First-principles data

alpha-Ga₂O₃, (0001) surface, t_film = 13.4 Å by DFT-PBE => theoretical band gap 2.79 eV [observed: bulk Ga2O3 (α, corundum, R-3c): band gap = 5.1 eV]
TaW3Se8 in P-6m2 by rev-vdW-DF2 (remark: doubtful) => density of states within about 0.4 eV of the Fermi level 0.201 states/eV per atom
1T-TiSe₂, atomically thin sheet, 5 monolayers by rev-vdW-DF2 => density of states within about 0.2 eV of the Fermi level 0.317 states/eV per atom
C49 TiSi2 in Cmcm, (001) surface, 8.9 Å film by DFT (LDA) (remark: doubtful) => density of states within about 0.2 eV of the Fermi level 0.358 states/eV per atom
Al₆InGeP₆As₂ in P1, triclinic, far configuration by DFT-PBE => theoretical widest gap near the Fermi level 0.731 eV, theoretical gap between filled and empty levels 0.000 eV
hexagonal GeO₂, Ga_Ge center, with 16.7% gallium by r2SCAN+D3(BJ) => net spin moment of the cell 1 μB, largest spin moment on one atom 0.287 μB
LaB₂C₂ in P4/mbm, tetragonal by PET-MAD-S 1.6 (machine-learned potential) => elastic constant C44 68.54 GPa, Poisson's ratio (Hill average) 0.217, longitudinal speed of sound in a polycrystal 7.053 km/s, transverse speed of sound in a polycrystal 4.240 km/s, elastic Debye temperature 616.5 K
Mn2CoNi in P4/mmm, (110) surface, 8.1 Å film by PW91 => density of states within about 0.2 eV of the Fermi level 1.097 states/eV per atom, spin polarisation near the Fermi level 32.00 %, largest spin moment on one atom 3.602 μB
SnBiSbSe₄, Cd_Bi center in a sheet, site fraction 1/4 by DFT (r2SCAN) (remark: doubtful) => work function 5.75 eV
Cd₃Al₂SnO₈ (cadmium aluminum tin oxide) in Cm, monoclinic by MACE-MPA-0 (machine-learned potential) => volume 12.7 Å³ per atom
WMoSe₄ (tungsten molybdenum selenide) in Pm, monoclinic, atomically thin sheet, 2 monolayers by SevenNet-0+D3(BJ) (machine-learned potential) => cleavage energy 0.56 J/m²
SrAg₂Si₂ (strontium silver silicide) in I4/mmm, tetragonal, neutral Ag_Si center, 25-atom supercell by RPBE+D3 => density of states within about 0.4 eV of the Fermi level 0.333 states/eV per atom
V2N in I41/amd, (110) surface, 5.6 Å film by DFT-PBEsol => work function 3.67 eV
cubic SrTiO3 in Pm-3m by DFT (r2SCAN) => volume 11.9 Å³ per atom [observed: volume = 11.91 Å³/atom (diffraction)]
BaSnF₄ (barium tin fluoride) in P4/nmm, tetragonal, atomically thin sheet, 2 monolayers by PBE+D3(BJ) => mean distance to the nearest neighbour 2.343 Å, height between the outermost atoms 19.16 Å
Rh2O3(II)-type In₂O₃, (0 1 0) surface, t_film = 8.4 Å by DFT-PBEsol (remark: doubtful: it includes the strain energy of another functional's geometry) => surface energy 1.50 J/m²
W₂MoS₅Se, atomically thin sheet by WC (remark: doubtful) => electron affinity 4.26 eV
Si₂N₂O, slab model of the (110) surface, ~9 Å thick, outermost N replaced by As by LAK => electron affinity 4.58 eV
beta-PtI₂ in P2₁/c, monoclinic, (0 1 0) surface, t_film = 17.0 Å by RPBE => electron affinity 4.85 eV
LaSi₂TaO₈ in I4̄m2, tetragonal by SevenNet-0+D3(BJ) (machine-learned potential) => volume 11.9 Å³ per atom
InBPSb in P3m1, trigonal by WC (remark: doubtful: the gap is so narrow that the bands may be inverted) => hole mass (harmonic mean over directions) 0.185 m_e
Sb₃GaS₄Te₂, atomically thin sheet by DFT (LDA) (remark: doubtful) => ionization potential 5.20 eV
ScGaN2 in Pmn21, (100) surface, 10.0 Å film by DFT-PBEsol => theoretical band gap 2.44 eV
C40 TaSi₂ in P6₄22, hexagonal, (0001) surface, t_film = 10.9 Å by DFT-PBE => density of states within about 0.2 eV of the Fermi level 0.714 states/eV per atom